Calculations on CrGaSe3 [P21/m] (spins alternating (010) planes) with TM yield a net spin moment of 0.00 Bohr magnetons per atom. With DFT (PBEsol), we obtain for Ir7Ni [Fm-3m] (+3% uniaxial strain along [110], other dimensions held) a net spin moment of 0.26 Bohr magnetons per atom. With r2SCAN+rVV10, we obtain for chromium thiochloride [Pmmn] a net spin moment of 1.00 Bohr magnetons per atom. Calculations on CoTeMoO6 [P21212] with rVV10 (remark: not the ground state) yield a net spin moment of 0.33 Bohr magnetons per atom. With r2SCAN+rVV10, we obtain for Cr2Cu5Ni [I4/mmm] a net spin moment of 1.11 Bohr magnetons per atom. With TASK, we obtain for Cd3MnTe4 [R3m] (spins alternating (0001) planes) a net spin moment of 0.00 Bohr magnetons per atom. Calculations on RuGe3O8 [Immm] with DFT (PBEsol) yield a net spin moment of 0.16 Bohr magnetons per atom. With DFT-LDA, we obtain for Pd3Co [P63/mmc] (+1.5% biaxial strain in the (0001) plane, other dimensions held) a net spin moment of 0.78 Bohr magnetons per atom. In the lab, unstrained Pd3Co (alloy, Fm-3m) shows a saturation moment per atom of 0.85 μB (magnetic induction). With HSE06+D3(BJ), we obtain for TiNb3S4Se4 [P3m1] (at 1.5 GPa) a net spin moment of 0.22 Bohr magnetons per atom. Calculations on CoNi3 [P-6m2] with DFT (PBEsol) yield a net spin moment of 0.87 Bohr magnetons per atom. Experiment gives Co0.25Ni0.75 (alloy, fcc, Fm-3m) a saturation moment per atom of 0.876 μB (298 K). With B1WC, we obtain for LuVAsO [Pmma] a net spin moment of 0.00 Bohr magnetons per atom. Calculations on Ta3TiO8 [I-42m] with DFT (PBEsol) yield a net spin moment of 0.25 Bohr magnetons per atom. Calculations on Fe7SnAl4 [P-3m1] with HSE06 hybrid DFT yield a net spin moment of 1.53 Bohr magnetons per atom. Calculations on PdNiF6 [R-3] (spins up-up-down-down) with r2SCAN0 yield a net spin moment of 0.00 Bohr magnetons per atom. Experiment gives PdNiF6 (LiSbF6 type, R-3) a saturation moment per atom of 0.177 μB (4.2 K, magnetization vs 1/H). Calculations on Co2AuSn [P4/mmm] (+2% biaxial strain in the (100) plane, other dimensions held) with PBEsol+SOC yield a net spin moment of 0.31 Bohr magnetons per atom. Calculations on Ca3Ir2O6 [R-3c] (on the lattice of Ca3Co2O6) with DFT (PBEsol) yield a net spin moment of 0.05 Bohr magnetons per atom.